formula & symmetry & system & functional & remark & result & measured \\
\hline
O5 Sc2 Ti1 & No. 36 & - & rigid-ion Morse (force field) & - & atomic volume 12 Å3/atom & - \\
Al5 N6 Sc1 & No. 115 & (110) plane strained biaxially by +1.6%, remaining dimensions unchanged & BLYP & - & theoretical bandgap energy 2.8 eV & - \\
ordered NbSe$_{0.5}$S$_{1.5}$ & No. 8 & - & HSE06+D3(BJ) & - & atomic volume 19 Å3/atom & - \\
MgMnCr4Se8 & F-43m & - & MACE-MPA-0 (machine-learned potential) & - & formation enthalpy -0.6 eV atom⁻¹ & - \\
La1 S1 Te3 Tl2 Y1 & No. 6 & - & r²SCAN & - & a-axis lattice constant 7.726 Å; unit-cell edge length b 4.436 Å; c 8.486 Å; ρ 6.255 g/cm³; mean NN distance 3.061 Å; β (conventional cell) 106.3 ° & - \\
Tl2VF6 & Fm-3m & +1.6% uniaxial strain along [111], other dimensions held & PBEsol+DMFT & - & highest long-lived on-site d-electron moment in the paramagnetic (PM) phase 0.977 μ_B; largest instantaneous d-shell magnetic moment 1.389 μ_B & - \\
Pb4 S1 Se2 Te1 & No. 65 & - & LDA & - & atomic volume 28 Å3/atom & - \\
Br2 Ga1 I1 & No. 194 & - & LDA & doubtful: it relaxed to a cell whose proportions differ from the given one's by over 8% & atomic volume 35 Å3/atom & - \\
Na2MoO2S2 & C2/c & - & GGA-PBEsol & without LO-TO splitting & top zone-centre optical mode 880 1/cm & - \\
Ti2CuGe & P4/mmm & +1% biaxial strain in the (001) plane, other dimensions held & HSE & - & theoretical bandgap energy 0.0 eV & - \\
As1 Ga4 N2 P1 & No. 82 & - & r²SCAN & - & theoretical bandgap energy 1.4 eV & - \\
Ag1 P1 Pb1 & No. 160 & - & r2SCANh & - & theoretical bandgap energy 0.9 eV & - \\
ordered Ba$_{0.5}$Ca$_{0.5}$N$_{2}$ & No. 5 & -2% (001) biaxial strain & GGA-PBEsol & - & density of states within about 0.2 eV of the Fermi energy 0.452 states/eV per atom; E(ε) − E(0) 3.424 meV/atom; mean biaxial stress (tension positive) -1.824 GPa & - \\
MnTe & I-4m2 & - & LDA & - & atomic volume 28 Å3/atom & MnTe (P63/mmc): volume = 25.70 Å³/atom (300 K, diffraction) \\
antiperovskite Sc$_{3}$InN & - & - & PET-MAD-S 1.6 (machine-learned potential) & - & atomic volume 18 Å3/atom & volume = 17.60 Å³/atom (diffraction) \\
face-centered cubic Au & - & uniaxial [111] strain of +1.5% & LDA & - & (ρλ)_ab 8.481 10⁻¹⁶ Ω m²; (ρλ)_c 8.598 10⁻¹⁶ Ω m² & - \\